Simulation summary

crystal; symmetry; system; functional; remark; theoretical bandgap [eV]; measured
BaPt3Cu2; P6/mmm; under uniaxial strain of +2.4% in the [0001] direction, other dimensions fixed; DFT-PBEsol; -; 0.0; -
C10H16O5; P1; -; HSE06+D3(BJ); -; 7.1; -
SnHg3STe3; P3m1; -; DFT-HSE06; -; 0.0; -
HfPdAg; I4mm; -; vdW-DF2; -; 0.0; -
In5P2As3; I-4m2; +1.6% biaxial strain in (110), no Poisson relaxation; SOGGA11; -; 0.0; In5P2As3 (alloy, F-43m): band gap 0.79 eV (film, 77 K, photoluminescence)
SrHfGe2O6; F-43m; -; TASK; -; 3.2; -
Ta5WCo6; Immm; in the Ta5WMo6 lattice; HSEsol; -; 0.0; -
SrB2PbO6; R-3; ε_biax = +1.5% in the (0001) plane; r²SCAN+D3(BJ); -; 2.5; -
Pb2Sn2MgCdS6; C2; on the lattice of Pb2Sn2MgCdSe6; DFT-r2SCAN; doubtful: a control may not isolate what it is meant to, or may not be quite as described; 1.1; -
Mo3SSe5; Cm; ε_biax = -0.75% in the (001) plane; DFT (LDA); -; 0.8; -
Mo3Co4Sn2; P-3m1; +2.25% shear, axes [1-100] and [0001]; r²SCAN+rVV10; -; 0.0; -
CeRu2As2; I4/mmm; -; DFT-r2SCAN; -; 0.0; -
Au8Zn2Al; C2/m; -; DFT-r2SCAN; -; 0.0; -
In3NAsSb; Cm; -; DFT-HSE06; -; 0.0; -
SnAsSe; Pnna; -; rev-vdW-DF2; -; 0.9; -
MnPd5Si; P4/mmm; +3.6% biaxial strain in the (001) plane; MS1; -; 0.0; -